crystal & symmetry & case & functional & remark & result & expt. \\
\hline
CoAg & P-6m2 & - & DFT (PBE) & - & mean atomic volume 14.6 Å3/atom & - \\
Ag5CuSn2 & P21/m & +2.4% uniaxial strain along [001] & DFT (PBEsol) & - & maximum first-shell Ag–neighbour separation r_max 3.164 Å; average Poisson strain -0.853 % & - \\
ZrS₂ & - & 2D slab, constrained to the TiS₂ lattice & DFT-LDA & without LO-TO splitting & ω_max(Γ) 385 cm⁻¹ & - \\
MgIn₂GeO₆ & P4/mmm & - & MACE-MPA-0 (machine-learned potential) & - & mean atomic volume 11.3 Å3/atom & - \\
Ge₂Si & I-4m2 & +2% (110) biaxial strain & Tersoff (force field) & without LO-TO splitting & ω_max(Γ) 426 cm⁻¹ & - \\
YVCu2Si4 & P4mm & - & DFT (PBEsol) & - & D(E) averaged from about 0.2 eV below to about 0.2 eV above E_F 0.377 states/eV per atom & - \\
Sr₂GaTaO₆ & P4/mbm & - & r2SCAN meta-GGA & doubtful: it includes the strain energy of another functional's geometry & ΔE_f -3.05 eV/atom & - \\
B2 MgAu & Pm-3m & - & WC & - & D(E) averaged from about 0.2 eV below to about 0.2 eV above E_F 0.271 states/eV per atom; Fermi-surface average of v_F 13.05 10⁵ m/s; polarization-averaged intraband plasma energy 8.834 eV; ρ × λ (directional average) 8.733 10⁻¹⁶ Ω m² & - \\
MnFe₂PtNi₈ & Pmm2 & - & r2SCAN meta-GGA & - & magnetic moment per atom 1.33 μB per atom & - \\
Ni₃SO₆ & R3 & - & DFT (PBEsol) & not the ground state & ΔE_f -0.72 eV/atom & - \\
In3PAsSb & Pm & - & rSCAN & doubtful: it includes the strain energy of another functional's geometry & ΔE_f -0.28 eV/atom & - \\
Ta₃Si & Pm-3n & constrained to the V₃Si lattice & r2SCAN meta-GGA & - & lowest optical-branch frequency at the BZ center (negative for an imaginary mode) 117.6 cm⁻¹ & - \\
O3-KCrS₂ & - & -3.6% (0001) biaxial strain & PBEsol+U & - & magnetic moment per atom 0.75 μB per atom & - \\
HgCdS2 & P3m1 & - & DFT-LDA & doubtful: the gap is so narrow that the bands may be crossed or inverted & calculated smallest direct gap 0.047 eV & - \\
Pb₂TiSnO₆ & I4/mmm & - & DFT (PBE) & - & calculated VBM–CBM gap 2.52 eV & - \\
LiAlS₂ & R3m & - & DFT (PBE) & doubtful & hole conductivity effective mass (directional harmonic mean) 0.904 m_e & - \\
HfSn₃O₈ & Pmmm & at 6 GPa & DFT (PBEsol) & - & hole conductivity effective mass (directional harmonic mean) 0.956 m_e & - \\
PtCu & P4mm & uniaxial [100] strain of -1.5% & MEAM (force field) & - & strain energy E_s 1.487 meV/atom; uniaxial stress σ (positive in tension) -2.419 GPa & - \\
Sc2S2Se & P-3m1 & - & PBE+D3(BJ) & - & mean atomic volume 27.0 Å3/atom & - \\
ordered SnS₁.₂₅Se₀.₇₅ & P3m1 & - & PET-MAD-S 1.6+D3(BJ) (machine-learned potential) & without LO-TO splitting & ω_max(Γ) 354 cm⁻¹ & - \\
ordered PbGe₀.₅Sn₀.₅ & P3m1 & - & PET-OMat-S (machine-learned potential) & - & stiffness matrix element C44 6.95 GPa & - \\
Sn2C3 & R3m & - & PET-MAD-S 1.6 (machine-learned potential) & - & mean atomic volume 14.4 Å3/atom & - \\
cubic CsPbCl₃ & Pm-3m & at 2 GPa & PET-MAD-S 1.6+D3(BJ) (machine-learned potential) & - & G_H 11.42 GPa; E_VRH 30.80 GPa; stiffness matrix element C11 75.71 GPa; stiffness matrix element C12 13.09 GPa; stiffness matrix element C44 4.89 GPa; Voigt-Reuss-Hill Poisson ratio ν_VRH 0.349 & CsPbCl3 (Pm-3m) at ambient pressure: C44 = 5.04 GPa (by ultrasound); CsPbCl3 (cubic perovskite, Pm-3m) at ambient pressure: shear modulus = 5.67 GPa (single crystal, 323 K, isotropic Hill average from single-crystal elastic constants, ultrasonic pulse), Poisson's ratio = 0.373 (323 K, Hill average of single-crystal constants, pulse ultrasonic elastic constants) \\
ordered In₀.₈Ga₀.₂P & Imm2 & - & MACE-MPA-0 (machine-learned potential) & - & mean atomic volume 25.5 Å3/atom & - \\
RuCoNi & P2₁/m & - & DFT (PBEsol) & - & lattice constant a 4.346 Å; unit cell dimension b 2.556 Å; lattice parameter c 6.172 Å; density 10.60 g/cc; average nearest-neighbor distance ⟨d_NN⟩ 2.482 Å; β (conventional cell) 90.24 degrees & - \\
InSb₃Se₃Te₃ & Cm & - & PBE+D3(BJ) & - & density 6.417 g/cc; average nearest-neighbor distance ⟨d_NN⟩ 2.863 Å; lattice constant a 19.37 Å; unit cell dimension b 4.153 Å; lattice parameter c 7.143 Å; β (conventional cell) 97.78 degrees & - \\
BaSrZr₂O₆ & P4/mmm & - & DFT (PBEsol) & - & mean atomic volume 14.4 Å3/atom & - \\
Hf2CSi & Pmmn & - & DFT (PBE) & - & lattice constant a 3.248 Å; unit cell dimension b 5.116 Å; lattice parameter c 7.598 Å; density 10.44 g/cc; average nearest-neighbor distance ⟨d_NN⟩ 2.347 Å & - \\
TaMoC₂ & P4/mmm & - & PET-OMat-S (machine-learned potential) & - & lowest optical-branch frequency at the BZ center (negative for an imaginary mode) 71.46 cm⁻¹ & - \\
AlB2-type YB2 & P6/mmm & +0.8% biaxial strain in the (0001) plane & WC & - & D(E) averaged from about 0.2 eV below to about 0.2 eV above E_F 0.325 states/eV per atom; Fermi-surface average of v_F 6.016 10⁵ m/s & - \\
Li2PbGeS4 & I-4 & -3% biaxial strain in the (001) plane & SevenNet-0 (machine-learned potential) & - & strain energy E_s 3.893 meV/atom; half-trace of the in-plane stress tensor (compression negative) -0.853 GPa & - \\
Fe2CoPtNi4 & Pmm2 & +1.5% uniaxial strain along [010] & EAM (force field) & - & mean atomic volume 11.4 Å3/atom & - \\